Compound  Symmetry  Case  lab value  Functional  Remark  Theoretical band gap [eV]
monoclinic BiInSb2Se6  No. 8  2D sheet, thickness of 2 layers  -  LDA  -  0.50
tetragonal Ba2InO3F  No. 129  (100) facet, film thickness 6.2 Å  bulk Ba2InO3F (P4/nmm): band gap = 4.28 eV (powder, diffuse reflectance)  optPBE-vdW  -  1.46
orthorhombic Rb2CuTaSe4  No. 70  (010) facet, film thickness 13.8 Å  -  HISS  -  2.72
rhombohedral In3Ga2P2Sb3  No. 160  (11-20) facet, film thickness 4.3 Å  -  r²SCAN+D4  -  1.59
orthorhombic Ge3C  No. 44  -  -  PBEsol  -  0.00
Ni8Sb  I4/mmm  (110) surface, 10.6 Å film  -  HSE12s  -  0.00
tetragonal RbK2H2F  No. 139  (001) facet, film thickness 8.4 Å  -  HLE17  -  4.34
rhombohedral FePbO3  No. 148  2D sheet, 1-layer-thick film  -  TASK  -  0.00
orthorhombic Hf5TaRu6  No. 71  (001) facet, film thickness 20.3 Å  -  SG4  -  0.00
orthorhombic La2Rh2Ga  No. 64  (110) facet, film thickness 10.1 Å  -  HSE06  -  0.00
monoclinic Cs2U2O6BrCl  No. 6  -  -  HSE06  -  3.72
HfZrCl8  P2  -  -  HSEsol  -  4.84
monoclinic IrSiTe  No. 14  (010) facet, film thickness 6.3 Å  -  r²SCAN  -  0.24
MgCd3Hf4Pt6  Pm  -  -  PBEsol  doubtful: it relaxed to a cell whose proportions differ from the given one's by over 8%  0.00
hexagonal ZrTa2NbN4  No. 187  (11-20) facet, film thickness 6.0 Å  -  HSE06  -  0.00
RuCo2Ni2  C2/m  (100) surface, 10.8 Å film  -  HSE06  -  0.00
orthorhombic K3RbGe2I8  No. 38  -  -  evGW0@r²SCAN  -  1.31
monoclinic CaP2  No. 11  -  -  HSE06  -  0.00
orthorhombic ZrMoSi  No. 62  (010) facet, film thickness 3.5 Å  -  r²SCAN  -  0.00
tetragonal Mg3Sc4Al  No. 123  (110) facet, film thickness 9.9 Å  -  LDA  -  0.00
La3NTeSe  P21/m  -  -  HSE03  -  0.00
USiSe  I4/mmm  -  -  HSE06  -  0.00
Ru4NiSi5  C2/m  (100) surface, 5.9 Å film  -  HSE06  -  0.00
Pd4Cu  Fmmm  -  -  HSE06  -  0.00
orthorhombic TaVB3  No. 63  (001) facet, film thickness 6.1 Å  -  HSE06  -  0.00
tetragonal NbRu5Si4  No. 123  (110) facet, film thickness 4.1 Å  -  HSE06  -  0.00
orthorhombic ScGaAl  No. 62  (100) facet, film thickness 9.9 Å  -  r²SCAN  -  0.00
orthorhombic TlCuZrSe3  No. 63  (110) facet, film thickness 7.4 Å  -  HISS+SOC  -  2.28
Ta2W  I4/mmm  (001) surface, 19.5 Å film  -  HSE06  -  0.00
tetragonal Sr2CaBN3  No. 123  -  -  r²SCAN  -  1.23
monoclinic Zn2ZrF8  No. 12  (100) facet, film thickness 9.4 Å  -  PBEsol  -  4.76
LaSc5Zn4  -  (101)-oriented film, ~10 Å thick, indexed on the ordered crystal's axes, outermost Sc replaced by Hf  -  rev-vdW-DF2  -  0.00